According to HSE, SrB4O7 in Pnma has an atomic volume of 8.4 Å³/atom. In experiments on SrB4O7 (Pmn21), the volume is 8.42 Å³/atom (diffraction).
According to r2SCAN+rVV10, BiCdLi in F-43m, #216 has an atomic volume of 25.9 Å³/atom.
At the r²SCAN level, N<sub>8</sub>Ti<sub>7</sub>W in Fm-3m, #225 shows an atomic volume of 9.5 Å³/atom.
According to r²SCAN, CrMoTi<sub>2</sub> in F-43m, #216 has an atomic volume of 15.1 Å³/atom.
At the r²SCAN level, C<sub>3</sub>HfTi<sub>2</sub> in Immm, #71 shows an atomic volume of 11.0 Å³/atom.
According to r²SCAN, Si<sub>3</sub>W in P2<sub>1</sub>/m, #11 has an atomic volume of 15.1 Å³/atom.
According to r²SCAN, CNb<sub>3</sub>Ti<sub>2</sub> in P-1, #2 has an atomic volume of 15.6 Å³/atom.
According to r²SCAN, CrMg<sub>2</sub>O<sub>4</sub> in Fd-3m, #227 has an atomic volume of 10.2 Å³/atom.